Calculated properties

NaOsO3 (Pnma, no. 62) by SCAN -> volume 11 Å³/atom
antifluorite K2O (Fm-3m) by vdW-DF2 -> volume 23 Å³/atom; vs lab value: volume 22.22 Å³/atom (diffraction)
zircon-type neodymium vanadate by optB86b-vdW -> volume 15 Å³/atom; vs lab value: volume 14.39 Å³/atom (diffraction)
Zn3P2S8 (P-4n2, no. 118) by B3LYP -> volume 23 Å³/atom; vs lab value: volume 21.31 Å³/atom (diffraction)
spinel CdFe2O4 (Fd-3m) by RPBE -> volume 12 Å³/atom
vacancy-ordered double perovskite cesium hexaiodotellurate by r2SCAN+D3 -> volume 45 Å³/atom
fluorite calcium fluoride by MACE-MPA-0 (a learned potential that was trained on PBE), at its own relaxed structure and not DFT's -> volume 14 Å³/atom; vs lab value: volume 13.59 Å³/atom (298 K, diffraction)
monoclinic tungsten(VI) oxide (P2_1/c, no. 14) by HSE06+D3 -> volume 13 Å³/atom; vs lab value: volume 13.24 Å³/atom (diffraction)
GdFeO3-type barium zirconium sulfide by optB86b-vdW -> volume 25 Å³/atom
cotunnite-type PbBr2 (Pnma) by r2SCAN+rVV10 -> volume 30 Å³/atom; vs lab value: volume 30.34 Å³/atom (diffraction)
AlB2-type TiB2 (P6/mmm) by GGA-PBE -> volume 9 Å³/atom; vs lab value: volume 8.55 Å³/atom (diffraction)
osmium(VIII) oxide (C2/c, no. 15) by GGA-PBEsol -> volume 18 Å³/atom; vs lab value: OsO4 (C2): volume 16.43 Å³/atom (diffraction)
Ba3InS4Cl (I4/mcm, no. 140) by revTPSS -> volume 28 Å³/atom; vs lab value: volume 27.93 Å³/atom (296 K, diffraction)
zinc selenite (Pbca, no. 61) by GGA-PBE -> volume 14 Å³/atom; vs lab value: volume 13.40 Å³/atom (diffraction)
Fe3Si (Fm-3m) by vdW-DF3-opt2 -> volume 11 Å³/atom; vs lab value: volume 11.34 Å³/atom (diffraction)
zinc tin antimonide (I-42d, no. 122) by RPBE -> volume 34 Å³/atom
anti-ReO3 copper(I) nitride by r2SCANh -> volume 14 Å³/atom; vs lab value: volume 13.87 Å³/atom (diffraction)
cubic barium tin oxide (Pm-3m, no. 221) by rev-vdW-DF2 -> volume 14 Å³/atom; vs lab value: volume 13.87 Å³/atom (diffraction)
KAg2SbS4 (I-42m, no. 121) by RPBE -> volume 28 Å³/atom; vs lab value: volume 25.01 Å³/atom (diffraction)
alpha-beryllium hydride by r2SCAN+D3 -> volume 8 Å³/atom; vs lab value: volume 8.09 Å³/atom (diffraction)
L12 CrPt3 (Pm-3m, no. 221) by r2SCAN+rVV10 -> volume 15 Å³/atom; vs lab value: volume 14.52 Å³/atom (diffraction)
thorium oxyselenide (P4/nmm, no. 129) by GGA-PBEsol -> volume 19 Å³/atom; vs lab value: volume 19.10 Å³/atom (diffraction)
TlSe-type thallium indium ditelluride by HSEsol -> volume 32 Å³/atom; vs lab value: volume 32.38 Å³/atom (diffraction)
C15 HfV2 by revPBE -> volume 17 Å³/atom; vs lab value: volume 16.87 Å³/atom (diffraction)